LDA gives rocksalt SrTe (Fm-3m) (under uniaxial strain of -1.2% in the [001] direction) an E(ε) − E(0) of 1.629 meV atom⁻¹ and a uniaxial stress (tension positive) of -1.230 GPa. PBE predicts that CuCo2S4 (Fd-3m) (-0.8% biaxial strain parallel to (001)) has a density of states within about 0.4 eV of the Fermi energy of 0.482 states/eV per atom, an E(ε) − E(0) of 1.123 meV atom⁻¹ and a ⟨σ_∥⟩ (tension positive) of -1.465 GPa. PET-OMat-S (machine-learned potential) predicts that ZrTi3O8 (C222) (+2.4% biaxial strain parallel to (100)) has an atomic volume of 13 Å^3/atom. PBE predicts that Ge2SiC (P-4m2) (-2% biaxial strain parallel to (001)) has a calculated bandgap of 0.0 eV. r2SCAN predicts that KCo2In9 (P6/mmm) has a density of states within about 0.4 eV of the Fermi energy of 0.307 states/eV per atom. PBEsol gives IrSi (P2_13) (remark: without LO-TO splitting) a highest optical phonon frequency at Γ of 356 cm^-1. PBE+D3(BJ) gives delta-GaSe a lattice parameter a of 3.779 Å, a lattice parameter c of 31.84 Å, a mass density of 5.016 g cm⁻³ and an average nearest-neighbour interatomic distance of 2.467 Å. In experiments on it, a = 3.755, c = 31.99 Å (δ, single crystal, X-ray diffraction). In experiments on GaSe (hexagonal (lamellar)), the density is 5.01 g/cm³. MACE-MPA-0 (machine-learned potential) gives cubic CsPbF3 an atomic volume of 24 Å^3/atom. Measurements on it find a volume of 21.77 Å³/atom (diffraction). SevenNet-0 (machine-learned potential) gives HfZrGe2O8 (P-4m2) an E_f of -2.3 eV atom⁻¹. r2SCAN predicts that pirquitasite (Ag2ZnSnS4) (I-4) has an E_f of -0.5 eV atom⁻¹. GFN1-xTB (tight binding) predicts that CSi7 (Cm) (+1.5% biaxial strain parallel to (001)) has a density of states within about 0.2 eV of the Fermi energy of 0.044 states/eV per atom, an E(ε) − E(0) of 4.616 meV atom⁻¹ and a ⟨σ_∥⟩ (tension positive) of 2.542 GPa. PBEsol gives SnGeC3 (Cm) a mass density of 6.263 g cm⁻³, an average nearest-neighbour interatomic distance of 1.813 Å, a lattice parameter a of 10.30 Å, a b of 3.243 Å, a lattice parameter c of 8.032 Å and a conventional unit-cell parameter β of 116.0 °. PBE gives In4AlAs5 (R3m) (using the In4AlP5 cell parameters) an average nearest-neighbour interatomic distance of 2.518 Å and a mean distance between the arsenic site and the 4 closest atoms of 2.542 Å. LAK gives CuBiO2 (Immm) (-1.5% biaxial strain parallel to (010)) an electron effective mass of 0.41 m_0. PBEsol predicts that Ir2GaAs (P-6m2) has a density of states within about 0.2 eV of the Fermi energy of 0.369 states/eV per atom and a Fermi velocity averaged over the Fermi surface of 7.705 10⁵ m/s. r2SCAN gives Cs4As3Cl3 (Cm) (-2% biaxial strain parallel to (001)) a lattice parameter a of 10.13 Å, a b of 8.841 Å, a lattice parameter c of 9.614 Å, a mass density of 3.476 g cm⁻³, an average nearest-neighbour interatomic distance of 3.068 Å and a shortest bond length from Cl to its first coordination sphere of 3.344 Å.